## La₂SeSF₂ [P4mm], 600 K
r2SCAN results
κL: 1.7 W/m·K
isotope-pure lattice thermal conductivity (LTC): 1.7 W/m·K
lattice thermal conductivity including grain-boundary scattering (100 nm grains): 1.5 W/m·K
phononic thermal diffusivity: 0.85 mm²/s
constant-volume heat capacity: 2.05 MJ/(m³ K)
specific-heat-weighted anharmonic phonon linewidth in percent of frequency: 5.7

## Zn₂FeWO₆ [P1]
r²SCAN+U and HSE06 results
wavenumber of the highest-lying longitudinal polar phonon: 837 cm-1

## HfFeRuSn [F4̄3m], 600 K
r2SCAN results
median free path of the heat carriers: 19 nm
median velocity of the phonons responsible for heat conduction: 2.5 km/s
κ-weighted median phonon relaxation time: 8.0 ps

## Nowotny–Juza lithium zinc phosphide, 300 K
r2SCAN results
median free path of the heat carriers: 130 nm
median velocity of the phonons responsible for heat conduction: 3.6 km/s
κ-weighted median phonon relaxation time: 36 ps

## Yb₂O₂(CN₂) [P3̄m1]
r2SCAN results
remark: without LO-TO splitting
highest phonon wavenumber at q = 0 (without LO–TO splitting): 2126 cm-1

## Ca2MgO3 [P-3m1], at 300 K
r2SCAN results
κph ∥ a: 10 W/m·K
lattice thermal conductivity along the b axis: 10 W/m·K
κ_lat (c axis): 12 W/m·K

## NbV₃O₁₀ [P4̄m2]
r2SCAN results
ordinary index of refraction no (E ⊥ c): 2.489
nc: 1.858

## Hf₃Ge₂ [P4/mbm]
r2SCAN results
⟨v_F²⟩^(1/2): 0.36 ×10⁶ m/s
ω_log: 14 meV
root-mean-square phonon energy ħω_2 weighted by electron–phonon coupling: 17 meV
EPC constant λ × second moment of the phonon energy ⟨ω²⟩: 140 meV²
median phonon energy weighted by α²F(ω)/ω: 14 meV
phonon cutoff energy: 30 meV

## rhombohedral barium metatitanate
r2SCAN results
binding energy Eb of the Frohlich hole polaron: 258 meV
electron Fröhlich polaron binding energy: 221 meV

## C₆H₄AgN₅ [P1̄], positive charge carriers (holes)
HSE06 + SOC results
Seebeck coefficient (1e+18 cm⁻³ doping, 600 K): 758 uV/K
Seebeck coefficient (1e+19 cm⁻³ doping, 600 K): 560 uV/K
Seebeck coefficient (1e+20 cm⁻³ doping, 600 K): 362 uV/K
Seebeck coefficient (1e+21 cm⁻³ doping, 600 K): 167 uV/K

## beta-FeSe [P4/nmm]
r²SCAN+rVV10 results
average linear thermal expansion coefficient at 300 K: 14.5 10⁻⁶/K
αL (full QHA, 300 K): 16.1 10⁻⁶/K
average Gruneisen parameter at 300 K: 0.56
isochoric temperature derivative of pressure at 300 K: 1.0 MPa/K
relative volume increase due to zero-point motion: 0.46 % of volume
equilibrium volume at 300 K: 21.31 Å³/atom
measured: volume = 19.65 Å³/atom (293 K, diffraction)

## PbC₁₂N₄H₁₀Cl₂ [P1̄]
r²SCAN+rVV10 and r²SCAN results
dimensionless Fröhlich coupling strength for electrons: 7.03
Fröhlich polaron coupling constant for holes: 6.68
average longitudinal optical (LO) phonon energy: 18 meV

## Ag₂CdSiTe₂Se₂ [C2]
r2SCAN results
index of refraction (polarization at polar angle 53° from z, azimuth 180° from x): 2.813
n (E ∥ b): 2.864
index of refraction (polarization at polar angle 37° from z, azimuth 0° from x): 2.934

## thortveitite-type scandium pyrosilicate, 600 K
r2SCAN results
κL: 4.8 W/m·K
isotope-pure lattice thermal conductivity (LTC): 4.8 W/m·K
lattice thermal conductivity including grain-boundary scattering (100 nm grains): 3.9 W/m·K
phononic thermal diffusivity: 1.5 mm²/s
constant-volume heat capacity: 3.15 MJ/(m³ K)
specific-heat-weighted anharmonic phonon linewidth in percent of frequency: 4.2

## La₂MgZnS₅ [Cmc2₁]
r2SCAN results
square root of the per-axis mean-square displacement (MSD) of La at 298 K: 0.084 Å
square root of the per-axis mean-square displacement (MSD) of Mg at 298 K: 0.102 Å
square root of the per-axis mean-square displacement (MSD) of Zn at 298 K: 0.103 Å
square root of the per-axis mean-square displacement (MSD) of S at 298 K: 0.088 Å

## Sr6Te5Se [C2/m]
r²SCAN and r²SCAN+rVV10 results
wavenumber of the highest-lying longitudinal polar phonon: 174 cm-1